Simulation summary

crystal	symmetry	system	functional	remark	result	measured
Mg2Ni	I4/mcm	-	LAK	doubtful: it includes the strain energy of another functional's geometry	energy relative to the P6222 structure 2.03 meV/atom	-
yttrium tantalate (YTaO₄)	P4/nbm, tetragonal	-	DFT-LDA	-	calculated smallest direct gap 4.171 eV	YTaO4 (C2/c): band gap 5.0 eV (transmittance)
AlCoPtNi	Pmmm, orthorhombic	-	PET-OMat-S (machine-learned potential)	-	volume 12.6 Å³/atom	-
GeSiCSn	Pmn21	+3% uniaxial strain along [100], other dimensions held	DFT (PBEsol)	-	mean distance to the nearest neighbour 2.149 Å; shortest distance from Si to its first shell of neighbours 1.870 Å; longest distance from Si to its first shell of neighbours 1.904 Å	-